Ga2AlInAsBi3 (space group Cm, No. 8), +2% [010] uniaxial strain, lateral dimensions fixed
functional: DFT (r2SCAN)
remark: doubtful
electronic density of states near the Fermi level (within about 0.2 eV): 0.039 states/eV per atom

Mo4S4Se3Te (space group P3m1), +2.25% biaxial strain in the (0001) plane
functional: GFN1-xTB (tight binding)
remark: doubtful: it relaxed to a cell whose proportions differ from the given one's by over 8%
E_strained − E_unstrained: 9.200 meV per atom
mean biaxial stress (tension positive): 3.312 GPa

CsCl-type MgAu, pressure: 12 GPa
functional: DFT (LDA)
computed bandgap: 0.00 eV

Co5Pd (space group P-3m1, No. 164)
functional: MACE-MPA-0 (machine-learned potential)
B_0: 188 GPa

MoCrC2 (space group P-3m1, No. 164)
functional: SevenNet-0 (machine-learned potential)
formation energy per atom: 0.03 eV/atom

FeB-type TiSi (space group Pnma, No. 62), pressure: 20 GPa
functional: DFT (PBE)
a: 6.247 angstrom
length of lattice vector b: 3.532 angstrom
lattice constant c: 4.844 angstrom
ρ: 4.721 g/cm^3
average nearest-neighbour interatomic distance: 2.403 angstrom
smallest first-neighbour distance of silicon: 2.330 angstrom
observed: TiSi (FeB type, Pnma) at ambient pressure: density 4.34 g/cm³; TiSi (Pnma): a = 6.55, b = 3.64, c = 4.99 Å (published cell of synthetic TiSi, on the paper's own axes)

Cu2ZnHfS4 (space group I-4, No. 82), -1% uniaxial deformation along [110]
functional: DFT (PBEsol)
E_strained − E_unstrained: 0.376 meV per atom
uniaxial stress (+ tensile, − compressive): -0.581 GPa

Sc2InGaSe6 (space group R3)
functional: DFT (LDA)
remark: doubtful: the gap is so narrow that the bands may be inverted
electron effective mass: 0.39 m₀